Computed values

Sc3Mg3In2 (P4/mmm)
functional: r2SCAN
remark: the magnetic order is undecided
magnetization M: 0.10 μB/atom

Er2Sn2O7 (Fd-3m)
functional: r2SCAN
compression modulus: 193 GPa
measured: bulk modulus = 193 GPa (polycrystal, ultrasonic resonance)

MoY2O6 (P2_12_12_1)
functional: r²SCAN+U
shear modulus G: 51 GPa
elastic modulus (E): 137 GPa

B20 CoSi (P213), interstitial Si
functional: r2SCAN
V(host + one Si atom) − V(host): 20.8 Å³
Si-induced change in net cell magnetic moment (one atom added): 0.00 μ_B

Lu2CTe(10-11) slab (P6_3/mmc)
functional: r²SCAN+rVV10
surface energy: 1.28 J/m^2

CaTiMoP3O12 (R3c)
functional: r²SCAN+U
D_calc: 3.25 g cm⁻³
E_compound − E_competing phases: 14 meV per atom

SrZn7O8 (P3m1)
functional: r2SCAN
volume: 12.7 A^3/atom

In3Rh4Mn(1 1 1) slab (P4/mmm)
functional: r²SCAN+rVV10
electron work function: 4.35 eV

Zr3NbC4 (R-3m)
functional: the RPA on formation and cohesion (on r²SCAN's orbitals)
cohesive energy in the random-phase approximation: 7.59 eV atom⁻¹

Ti2Hf3Pb5O15 (Cm)
functional: r2SCAN
remark: with spin-orbit coupling
E_compound − E_competing phases: 32 meV per atom

Ti32Ge4Si28O (P1), without spin polarization
functional: r2SCAN
D_calc: 4.53 g cm⁻³
cohesive energy Ec: 5.38 eV atom⁻¹
DOS at the Fermi level: 0.275 per eV per atom

MnSrO2I (Cmcm)
functional: r²SCAN+U
volume: 21.6 A^3/atom